DFT results

Q: What does PET-OMat-S (machine-learned potential) give for lithium cobalt oxide (P63/mmc)?
A: The cell volume per atom is 8 A^3/atom.
In experiments on LiCoO2 (R-3m), the volume is 8.04 Å³/atom (298 K, diffraction).

Task: estimate the AM05 result for the (10-10) face of Sc-Au-Sn compound ScAuSn (P63mc) (15.7 Å film) (remark: doubtful: it includes the strain energy of another functional's geometry).
Answer: specific surface energy 1.5 J m-2

Q: What does MS1 give for Vac_{W} (q = 0) (site 1 of 2) in niobium tungsten molybdenum sulfide NbW2MoS8 (Pmm2) (24-atom cell, from the pure elements) (remark: doubtful: it includes the strain energy of another functional's geometry)?
A: The defect formation enthalpy ΔHf is 6.4 eV.

Q: What does MVS give for Ru_{Ge} in β-germanium nitride (1 in 12) (remark: doubtful)?
A: The theoretical maximum gap around the Fermi energy is 0.941 eV.